DFT results

AgCuGa2 [I-4m2, no. 119]; DFT (PBEsol); E_form: 0.01 eV per atom
Sr3InO [Pm-3m, no. 221]; DFT (r2SCAN); E_form: -1.46 eV per atom
Al2Se2ClBr [Cm]; rVV10; E_form: -1.15 eV per atom
ZrTiClF5 [I4mm, no. 107]; DFT (r2SCAN) (remark: not the ground state); E_form: -3.39 eV per atom
ZrPd5 [Cmmm, no. 65]; MACE-MPA-0 (machine-learned potential); E_form: -0.59 eV per atom
Ga4N3Sb [Pm]; hybrid DFT (HSE06); E_form: -0.06 eV per atom
SrPbO3 [I4/mcm, no. 140]; DFT (r2SCAN); E_form: -1.90 eV per atom; vs measured: SrPbO3 (Pnma): formation enthalpy = -949.4 kJ/mol (powder, 298.15 K, isoperibol solution calorimetry in 6M HCl)
CuCNSe [R3m, no. 160]; DFT (r2SCAN); E_form: 0.21 eV per atom
Hf2Ge [I4/mcm, no. 140]; hybrid DFT (HSE06); E_form: -0.74 eV per atom
ordered HgS0.125Se0.875 [P3m1, no. 156]; PET-OMAD-S (machine-learned potential); E_form: -0.20 eV per atom
Ba4AsSe2I [P2/m, no. 10]; DFT (r2SCAN); E_form: -2.05 eV per atom
ordered InP0.6Sb0.4 [R3m, no. 160]; MS0; E_form: -0.14 eV per atom
La2Cr2O3Te2 [I4/mmm, no. 139]; LAK (remark: not the ground state; doubtful: it includes the strain energy of another functional's geometry); E_form: -2.25 eV per atom
Co2MnAl [P4/mmm, no. 123]; hybrid DFT (HSE06) (remark: doubtful); E_form: -0.27 eV per atom; vs measured: Co2MnAl (alloy, Pm-3m): formation enthalpy = -110.4 kJ/mol (298 K, high-temperature direct synthesis calorimetry)
CaLa2Ir [R3m]; SOGGA; E_form: -0.32 eV per atom
Pb5SSeTe3 [R3m]; DFT (r2SCAN); E_form: -0.57 eV per atom
IrPt3 [Pmmm, no. 47]; r2SCAN+SOC; E_form: 0.07 eV per atom
Ti3WZn2 [P4/mmm, no. 123]; hybrid DFT (HSE06); E_form: -0.13 eV per atom
AgCdInS3 [Cm, no. 8]; DFT (PBEsol); E_form: -0.49 eV per atom
SrRhSb [P6_3/mmc, no. 194]; PET-OMAD-S (machine-learned potential); E_form: -0.70 eV per atom
ordered In0.25Al0.5Ga0.25Sb [I-4, no. 82]; PET-OMAD-S+D3(BJ) (machine-learned potential); E_form: -0.02 eV per atom
BeZnGe2As4 [I-4]; DFT (PBEsol); E_form: -0.14 eV per atom
Mo3Ru4Al [Cmmm, no. 65]; DFT (PBEsol); E_form: -0.17 eV per atom
Cs3LaLu2S6 [Cm]; DFT (r2SCAN); E_form: -2.11 eV per atom
AgAsSe [Pnma, no. 62]; optB86b-vdW (remark: doubtful: it includes the strain energy of another functional's geometry); E_form: 0.01 eV per atom
ordered Hg0.5Zn0.5Te [R3m, no. 160]; AM05; E_form: -0.27 eV per atom
Co2NiIn3 [C2/m, no. 12]; DFT (PBEsol); E_form: 0.17 eV per atom
HfSiC2 [Pmn2_1, no. 31]; optB88-vdW (remark: doubtful: it includes the strain energy of another functional's geometry); E_form: -0.30 eV per atom
CdHfN2 [R-3m]; MACE-MPA-0 (machine-learned potential); E_form: -0.81 eV per atom
SnLa2TiO6 [P2_1/c, no. 14]; DFT (r2SCAN); E_form: -3.03 eV per atom
In5AlAs3Bi3 [P3m1, no. 156]; DFT (LDA); E_form: -0.08 eV per atom
VMoP2 [Pmc2_1, no. 26]; N12; E_form: -0.93 eV per atom